1. RhNiZn₂ (space group Fm-3m, no. 225): mBEEF E_f -0.34 eV/atom
2. greenockite (cadmium monosulfide), under uniaxial strain of -1.5% in the [1-100] direction: WC theoretical E_g 0.96 eV; vs observed: unstrained CdS (P63mc): band gap 2.42 eV
3. RbOsF₆ (space group R-3m, no. 166): MS-B86bl magnetization M 0.38 μ_B/atom
4. Cu2MnSnSSe3 (space group Cm): PBEsol+SOC magnetization M 0.61 μ_B/atom
5. CdHg₂Zn₂Se₅ (space group R3m, no. 160), biaxial ε_∥ = +1.2%, (0001) plane: MS-PBEl (remark: doubtful: the gap is so narrow that the bands may be crossed or inverted) theoretical direct gap E_g,dir 0.073 eV
6. MgPb₃SnS₅ (space group R3m, no. 160): r2SCAN theoretical E_g 0.34 eV
7. CsRbLiBi (space group P2₁/m, no. 11): SevenNet-l3i5+D3(BJ) (machine-learned potential) (remark: doubtful: it relaxed to a cell whose proportions differ from the given one's by over 8%) average volume per atom 41.1 Å^3/atom
8. Mo₂SSe₂Te (space group Pm, no. 6), +2% biaxial strain parallel to (001), zero out-of-plane strain: r²SCAN+D3(BJ) (remark: without LO-TO splitting) highest optical phonon frequency at Γ 392 cm-1
9. Ta₆IrPd (space group I4/mmm, no. 139): WC electronic DOS in a window of about ±0.2 eV centered on the Fermi energy 0.892 states/eV per atom
10. BaCu₄As₂ (space group Cmmm, no. 65), at 20 GPa: r2SCAN electronic DOS in a window of about ±0.2 eV centered on the Fermi energy 0.326 states/eV per atom
11. TiZr₃SSe₇ (space group P3m1, no. 156), biaxial ε_∥ = -0.5%, (0001) plane: HISS+SOC theoretical E_g 0.76 eV
12. ordered Mg₀.₂Hg₀.₈Te (space group R3m, no. 160): PET-MAD-S 1.6 (machine-learned potential) E_f -0.39 eV/atom